Calculated properties

Crystal, Symmetry, System, Method, Remark, Calculated band gap [eV], expt.
SnGeS4, No. 164, -, HSEsol, -, 1.19, -
ZrSiO4, No. 13, external pressure of 6 GPa, PBE0@PBE, -, 6.16, ZrSiO4 (amorphous) at ambient pressure: band gap = 6.0 eV
BiBa4Sb, No. 65, -, DFT (PBEsol), -, 0.00, -
ReTiW2S8, No. 156, "ε = +2% along [11-20], all other strain components zero", PBE+D3(BJ), -, 0.00, -
AlB5N4P2, No. 156, -, DFT-LDA, -, 0.44, -
C11b MoGe2, -, "biaxial ε∥ = +1%, (001) plane", DFT (PBE), -, 0.00, "unstrained MoGe2 (phase not stated): band gap = 0 eV (metallic, no gap)"
YGaN2, No. 8, -, vdW-DF-cx, -, 1.14, -
PtPdTe2, No. 164, +1.2% [1-100] uniaxial strain, revPBE, -, 0.00, -
GeBi4Te7, No. 164, -, DFT-LDA, -, 0.24, "band gap = 0.21 eV (powder, temperature dependence of resistivity in the intrinsic region)"
double perovskite FeCrLa2O6, No. 148, -2% [0001] uniaxial strain, revTPSS, not the ground state, 0.00, -
TiZrSrBaO6, No. 84, -, DFT (PBE), -, 2.47, -
AlB2N3, No. 155, -, PBE+D3, -, 0.87, -
HfZr2TiO8, C222, -3% uniaxial strain along [100], rev-vdW-DF2, -, 2.97, -
SnGeSb4Te8, -, "sheet, -1% uniaxial strain along the shortest lattice vector", HSE03, -, 0.70, -
Mo2SeTe3, No. 156, -, GLLB-SC, -, 0.97, -
TaBiF8, No. 65, -, PBE0@PBE, -, 5.75, -
CaSnHf2O6, P4/mmm, at 2 GPa, DFT (PBE), -, 2.83, -
PbBr2, No. 64, -, rev-vdW-DF2, doubtful: a label or description may not fit the structure that was computed, 2.42, "PbBr2 (Pnma): band gap = 4.1 eV (8 K, two-photon excitation spectroscopy)"
PbSb2O6-type CaSb2O6, P-31m, "+2.25% uniaxial strain along [1-100], other dimensions held", WC, -, 2.62, "unstrained CaSb2O6 (layered structure, P-31m): band gap = 3.6 eV"
InY2N3, No. 15, -, DFT-LDA, -, 1.28, -
Al2GaAs3, No. 44, external pressure of 1.5 GPa, HSE06@PBE, -, 2.03, -
AlBAs2, P-6m2, -, r²SCAN0, -, 0.00, -
YGe2SbTe5, No. 156, external pressure of 4 GPa, DFT-LDA, -, 0.34, -
body-centered tetragonal ZnO, -, -, HSE06 hybrid DFT, -, 2.53, "ZnO (hexagonal): band gap = 3.3 eV (4 K, direct)"
Zn2SO, No. 8, -, WC, -, 1.18, ZnO0.5S0.5 (alloy): band gap = 2.6 eV (film)
WCdPb2O6, No. 44, -, LDA+U, -, 2.72, -
Mg2PI, No. 160, lattice fixed to that of Mg2PBr, PBE+D3, -, 1.44, -
Pd6Ge2Si, No. 174, "+1.5% (0001) biaxial strain, out-of-plane dimension fixed", DFT (PBEsol), -, 0.00, -
ReBaO3, No. 221, "biaxial ε∥ = +1.5%, (111) plane", r2SCAN meta-GGA, -, 0.00, -
sulvanite-type TaCu3Te4, -, -, HSE06 hybrid DFT, -, 1.76, -
Mo3ReS8, P-6m2, +4.5% shear strain between [1-100] and [11-20], DFT (PBE), -, 0.00, -
Pt2GeSi, Pmc21, -1% biaxial strain in the (001) plane, DFT (PBE), -, 0.00, -